DFT results

1. CuAuInAlTe4 (#82), (110) plane strained biaxially by +1.6%: HISS computed band gap 1.03 eV
2. A-type Y2O3 (P-3m1): MS0 volume 13.6 Å³/atom [expt.: Y2O3 (Ia-3): volume = 14.90 Å³/atom (295 K, diffraction)]
3. ZrNbSi2Bi2 (#99), +2.4% uniaxial deformation along [001]: SCAN density of states within about 0.2 eV of the Fermi level 0.302 states/eV per atom
4. Ba5Mg (#12): LDA (remark: doubtful: it includes the strain energy of another functional's geometry) formation energy 0.05 eV/atom